Computed values

formula  space group  case  functional  remark  result  observed
KMo2AgC2  P-6m2  uniaxially strained by -0.75% along [0001]  DFT (PBE)  -  computed band gap 0.00 eV  -
TiVGe2  Cmmm  constrained to the TiNbGe2 lattice  PW91  -  density of states within about 0.2 eV of the Fermi level 0.758 states/eV per atom; mean Fermi velocity 2.872 10⁵ m/s  -
GeSSe  P3m1  -  r2SCAN+rVV10  doubtful  hole mass (harmonic mean over directions) 0.523 m_e  -
HfNbTi2O8  Cm  +1.6% equibiaxial strain in (100), other strain components zero  DFT (PBEsol)  -  energy relative to the unstrained cell 8.508 meV/atom; mean in-plane stress, positive in tension 6.391 GPa  -
hcp Co  P63/mmc  -  DFT-LDA  -  density of states within about 0.2 eV of the Fermi level 0.888 states/eV per atom; spin polarisation near the Fermi level -56.43 %; largest spin moment on one atom 1.592 μB  ordered moment = 1.71 μB (powder, for Co)
NbSi5C3Ge3  P3m1  -  RPBE  -  density of states within about 0.4 eV of the Fermi level 0.292 states/eV per atom  -
SrAl2SnO6  R32  -  DFT (PBE)  -  computed band gap 0.79 eV  -
TiCr3O6  R3  -  rev-vdW-DF2+U  doubtful  largest spin moment on one atom 2.800 μB  -
Fe2CoCu  I4/mmm  -  WC  -  density of states within about 0.4 eV of the Fermi level 0.837 states/eV per atom; spin polarisation near the Fermi level -25.84 %; largest spin moment on one atom 2.545 μB  -
Pd5IrGeSi2  Amm2  biaxially strained by -3% in the (010) plane  r2SCAN meta-GGA  -  longest distance from Si to its first shell of neighbours 2.714 Å; strain normal to the (010) plane 4.473 %  -
GeBi2Se2Te2  Imm2  -  PET-OMat-S (machine-learned potential)  -  lowest optical phonon at the zone centre (negative if imaginary) -89.49 cm⁻¹  -
Ta4Co7Ge6  Im-3m  -  MACE-MPA-0 (machine-learned potential)  -  volume 13.5 Å³ per atom  -